[r2SCAN+U] CuCoF6 (I4/m): maximum local magnetic moment = 3.03 μ_B, saturation magnetization = 0.23 T
[r2SCAN+rVV10] H3MoO3 (P-6, hexagonal): maximum local magnetic moment = 1.47 μ_B, saturation magnetization = 0.00 T
[r2SCAN+rVV10] AuRbSe3U (Cmcm, orthorhombic) (remark: the magnetic order is undecided): maximum local magnetic moment = 2.04 μ_B, saturation magnetization = 0.14 T, magnetic energy difference ΔE = E_other − EFM (lowest-energy other order) = 0.0 meV per magnetic atom
[r2SCAN] GdPt2Ga2 (P4/nmm): maximum local magnetic moment = 7.11 μ_B, saturation magnetization = 0.00 T, unsigned degree of spin polarisation at EF = 0.0 %, magnetic energy difference ΔE = E_other − EFM (lowest-energy other order) = -7 meV per magnetic atom
[r2SCAN] Bi2K2Mn (Ibam, orthorhombic): maximum local magnetic moment = 4.02 μ_B, saturation magnetization = 0.18 T, unsigned degree of spin polarisation at EF = 100 %, magnetic energy difference ΔE = E_other − EFM (lowest-energy other order) = 12 meV per magnetic atom
[r2SCAN] antiperovskite Mn3SnN (Pm-3m): maximum local magnetic moment = 3.17 μ_B, saturation magnetization = 0.00 T, unsigned degree of spin polarisation at EF = 0.0 %, magnetic energy difference ΔE = E_other − EFM (lowest-energy other order) = -195 meV per magnetic atom; vs experiment: ordered moment 2.5 μB (powder, for Mn, 250 K, neutron diffraction), saturation moment per atom 0.396 μB (perovskite, ferromagnetic, per Mn atom)
[r2SCAN+rVV10] wurtzite cobalt monoxide: maximum local magnetic moment = 2.30 μ_B, saturation magnetization = 0.00 T, magnetic energy difference ΔE = E_other − EFM (lowest-energy other order) = -91 meV per magnetic atom; vs experiment: CoO (NaCl type, Fm-3m): ordered moment 3.8 μB (for Co, extrapolated to 0 K)
[PBE] CoO6SbSr2 (C2/m, monoclinic): maximum local magnetic moment = 2.66 μ_B, saturation magnetization = 0.00 T, magnetic energy difference ΔE = E_other − EFM (lowest-energy other order) = -101 meV per magnetic atom
[r2SCAN+U] CoO6RuSr2 (C2/m, monoclinic): maximum local magnetic moment = 2.92 μ_B, saturation magnetization = 0.00 T, magnetic energy difference ΔE = E_other − EFM (lowest-energy other order) = -68 meV per magnetic atom
[PBE] NiCl2 (Fd-3m): maximum local magnetic moment = 1.48 μ_B, saturation magnetization = 0.38 T, magnetic energy difference ΔE = E_other − EFM (lowest-energy other order) = 5 meV per magnetic atom; vs experiment: NiCl2 (R-3m): ordered moment 2.11 μB (for Ni)
[r2SCAN+U] HMnO4P (Cm, monoclinic): maximum local magnetic moment = 4.25 μ_B, saturation magnetization = 0.00 T, magnetic energy difference ΔE = E_other − EFM (lowest-energy other order) = -76 meV per magnetic atom
[PBE] Co7Ni (Im-3m, cubic): maximum local magnetic moment = 1.87 μ_B, saturation magnetization = 1.69 T, unsigned degree of spin polarisation at EF = 74 %, magnetic energy difference ΔE = E_other − EFM (lowest-energy other order) = 175 meV per magnetic atom
[r2SCAN] Eu2H6Os (Fm-3m, cubic): maximum local magnetic moment = 6.77 μ_B, saturation magnetization = 1.55 T, magnetic energy difference ΔE = E_other − EFM (lowest-energy other order) = 16 meV per magnetic atom
[r2SCAN+U] ZnFeVO4 (Imma): maximum local magnetic moment = 3.97 μ_B, saturation magnetization = 0.47 T, magnetic energy difference ΔE = E_other − EFM (lowest-energy other order) = -64 meV per magnetic atom
[r2SCAN] Ca7Gd2O10 (R-3m, rhombohedral): maximum local magnetic moment = 6.79 μ_B, saturation magnetization = 0.00 T, magnetic energy difference ΔE = E_other − EFM (lowest-energy other order) = -5 meV per magnetic atom
[r2SCAN] MnO4Pt (I41md, tetragonal): maximum local magnetic moment = 2.40 μ_B, saturation magnetization = 0.00 T, magnetic energy difference ΔE = E_other − EFM (lowest-energy other order) = -31 meV per magnetic atom
[r2SCAN+U] NiInF3 (Pm-3m): maximum local magnetic moment = 1.75 μ_B, saturation magnetization = 0.00 T, magnetic energy difference ΔE = E_other − EFM (lowest-energy other order) = -60 meV per magnetic atom
[r2SCAN+U] Fe2LiNaO4 (P4122, tetragonal): maximum local magnetic moment = 3.98 μ_B, saturation magnetization = 0.00 T, magnetic energy difference ΔE = E_other − EFM (lowest-energy other order) = -1 meV per magnetic atom
[PBE] P3U2Zr (I4/mmm, tetragonal): maximum local magnetic moment = 1.60 μ_B, saturation magnetization = 0.00 T, unsigned degree of spin polarisation at EF = 0.0 %, magnetic energy difference ΔE = E_other − EFM (lowest-energy other order) = -22 meV per magnetic atom
[r2SCAN] Cr2Cs3Te6Tl3 (P-62m, hexagonal): maximum local magnetic moment = 3.19 μ_B, saturation magnetization = 0.00 T, magnetic energy difference ΔE = E_other − EFM (lowest-energy other order) = -21 meV per magnetic atom
[PBE] ClGdH2O2 (P21/m, monoclinic): maximum local magnetic moment = 6.84 μ_B, saturation magnetization = 0.00 T, magnetic energy difference ΔE = E_other − EFM (lowest-energy other order) = -1 meV per magnetic atom
[r2SCAN+U] CoSbF6 (R-3): maximum local magnetic moment = 2.57 μ_B, saturation magnetization = 0.00 T, magnetic energy difference ΔE = E_other − EFM (lowest-energy other order) = -1.5 meV per magnetic atom
[r2SCAN] Ca3IrO6 (R-3c, rhombohedral): maximum local magnetic moment = 1.13 μ_B, saturation magnetization = 0.00 T, magnetic energy difference ΔE = E_other − EFM (lowest-energy other order) = -51 meV per magnetic atom
[r2SCAN] Al8EuMn4 (I4/mmm, tetragonal) (remark: the magnetic order is undecided): maximum local magnetic moment = 6.73 μ_B, saturation magnetization = 0.26 T, unsigned degree of spin polarisation at EF = 49 %, magnetic energy difference ΔE = E_other − EFM (lowest-energy other order) = -37 meV per magnetic atom